DFT results

crystal  symmetry  case  measured  theory  remark  volume [Å³/atom]
InGaO3  P63/mmc  -0.8% biaxial strain in the (0001) plane  unstrained InGaO3 (P63/mmc): volume 11.42 Å³/atom (diffraction)  PET-MAD-S 1.6 (machine-learned potential)  -  11
Zr3TiO6Te2  Pm  -0.8% biaxial strain in the (010) plane  -  r2SCAN meta-GGA  -  17
TiSnS3Se  P3m1  -  -  PET-OMat-S+D3(BJ) (machine-learned potential)  -  21
CdHg2SeTe2  P3m1  -  -  DFT (PBE)  -  34
Cd2PF  R-3m  -  -  PET-OMat-S (machine-learned potential)  doubtful: it relaxed to a cell whose proportions differ from the given one's by over 8%  19
Ge2Bi2Te5  Cm  -  -  DFT (PBE)  -  34
Mg2SnGeO6  R3  +1.6% uniaxial strain along [1-100]  -  DFT (PBEsol)  -  11
TaMo3S8  Imm2  -2.25% biaxial strain in the (010) plane  -  rev-vdW-DF2  -  17
Cd3STe2  Cm  -  -  DFT (PBE)  -  33
γ-CuTi-type TiAg  -  +1.6% biaxial strain in the (110) plane  unstrained TiAg (P4/mmm): volume 17.17 Å³/atom (diffraction)  DFT (PBEsol)  -  17
LaIn3  Pm-3m  -  -  r2SCAN meta-GGA  -  27
MnSn2  I4/mcm  -0.75% biaxial strain in the (100) plane  unstrained MnSn2 (I4/mcm): volume 20.13 Å³/atom (diffraction)  DFT (PBEsol)  -  18
CdZn3O4  Cm  -  -  MACE-MPA-0 (machine-learned potential)  -  13
SrCaTi2O6  I-42m  -  -  rigid-ion Morse (force field)  -  12
MgNd  P4/mmm  -2% biaxial strain in the (001) plane  unstrained MgNd (Pm-3m): volume 28.76 Å³/atom (diffraction)  PET-OMat-S (machine-learned potential)  -  29
Ni2GaAs  Pmn21  -  -  MACE-MPA-0 (machine-learned potential)  -  14
BaSrF2Cl2  Imma  -0.5% uniaxial strain along [010]  -  DFT (PBE)  -  22
Co4BiB3O10  Cm  -  -  PBE+U  -  11
W6Ir5Pt  Pmm2  at 2.5 GPa  -  DFT (PBEsol)  -  15
Mo6NiTe8  R-3  -  -  SevenNet-l3i5 (machine-learned potential)  -  23
Ga2PN  P-4m2  at 8 GPa  -  r²SCAN+rVV10  -  15
Pb2STe  P4/mmm  -  -  DFT-LDA  -  29
MnCoPt2  Pmmm  -2.4% uniaxial strain along [100]  -  DFT (PBEsol)  -  13
Cu2InGaO4  P-3m1  -  -  PBE+D4  -  12
fergusonite YNbO4  -  -  volume 12.22 Å³/atom (diffraction)  DFT (PBEsol)  -  12
TaMo7  P2/m  -  -  PET-OMat-S (machine-learned potential)  -  16
CsH2AsO4  P21  -  CsH2AsO4 (Fdd2): volume 15.72 Å³/atom (diffraction)  MACE-MPA-0 (machine-learned potential)  -  17
SiGe  P63/mmc  -  -  r2SCAN meta-GGA  -  18
In4As3Sb  Amm2  -  -  PET-OMat-S (machine-learned potential)  -  31
GeO2  Cc  -  GeO2 (P42/mnm): volume 9.21 Å³/atom (diffraction)  PET-OMAD-S (machine-learned potential)  -  16
MnAs  Pnma  -  -  optB88-vdW  -  14
Al8P7As  Pmm2  -1% uniaxial strain along [010]  -  GFN1-xTB (tight binding)  -  21